thorium hexaboride (space group Pm-3m, No. 221), (001)-plane biaxial strain: -1.6% by r2SCAN meta-GGA → volume per atom 10 A^3/atom [lab value: unstrained ThB6 (Pm-3m): volume = 9.80 Å³/atom (diffraction)]
PbRuO3 (space group Imma, No. 74) by DFT (PBE) → volume per atom 13 A^3/atom
ditantalum pentoxide (space group Pmm2, No. 25), (001)-plane biaxial strain: -3% by r2SCAN meta-GGA → volume per atom 12 A^3/atom [lab value: unstrained Ta2O5 (Pmmm): volume = 12.73 Å³/atom (diffraction)]
L12 Pt3Ni by DFT (PBE) (remark: not the ground state) → volume per atom 15 A^3/atom
CuPt-ordered GaP0.5As0.5 by DFT (PBEsol) → volume per atom 22 A^3/atom
Sr2TiNbS6 (space group P4/mmm, No. 123) by DFT (PBE) → volume per atom 22 A^3/atom
Te2MoO9 (space group P4/mmm), at 5 GPa by DFT (PBE) → volume per atom 14 A^3/atom
CaTaFe4 (space group F-43m, No. 216) by DFT (PBEsol) → volume per atom 14 A^3/atom
ErNi4Sn6 (space group I-42m) by DFT (PBE) → volume per atom 20 A^3/atom
B4PAs2Sb (space group R3m, No. 160) by GFN1-xTB (tight binding) → volume per atom 14 A^3/atom
Sn4S7Se (space group R3m), +1.5% uniaxial strain along [1-100] by DFT (PBE) → volume per atom 25 A^3/atom
Cd5Hg3S7Se (space group R3m) by DFT (PBE) → volume per atom 27 A^3/atom
Rb2AgTaS4 (space group Fddd, No. 70) by DFT (PBEsol) → volume per atom 29 A^3/atom [lab value: volume = 29.64 Å³/atom (diffraction)]
MnSnO3 (space group R3c), -1% biaxial strain in the (0001) plane by rigid-ion Morse (force field) → volume per atom 12 A^3/atom [lab value: unstrained MnSnO3 (R-3): volume = 12.02 Å³/atom (diffraction)]
B2 MgPd by DFT (PBE) → volume per atom 16 A^3/atom [lab value: volume = 15.19 Å³/atom (diffraction)]
AgCuIn (space group I4mm, No. 107), +0.5% strain applied along the [001] axis by MACE-MPA-0 (machine-learned potential) → volume per atom 17 A^3/atom
Lu2AlAs3 (space group P-6m2) by PET-MAD-S 1.6 (machine-learned potential) → volume per atom 22 A^3/atom
ordered AlP0.5Sb0.5 (space group R3m, No. 160), (0001)-plane biaxial strain: +2% by r²SCAN+rVV10 → volume per atom 25 A^3/atom
Cs2LiAlH6 (space group Fm-3m, No. 225) by SevenNet-l3i5 (machine-learned potential) → volume per atom 15 A^3/atom
Ge7C (space group P3m1, No. 156) by MACE-MPA-0 (machine-learned potential) → volume per atom 21 A^3/atom
dhcp aluminium (space group P6_3/mmc, No. 194) by revPBE → volume per atom 17 A^3/atom [lab value: Al (Fm-3m): volume = 16.60 Å³/atom (diffraction)]
high-temperature hexagonal caesium copper trichloride, pressure: 1 GPa by CHGNet 0.3.0 (machine-learned potential) → volume per atom 26 A^3/atom [lab value: CsCuCl3 (P6122) at ambient pressure: volume = 26.94 Å³/atom (diffraction)]
Ga8P3As2Sb3 (space group Pm), +1.2% biaxial strain in the (100) plane by DFT-LDA → volume per atom 24 A^3/atom
ordered Cd0.2Zn0.8S (space group R3m, No. 160) by Stillinger-Weber (force field) → volume per atom 21 A^3/atom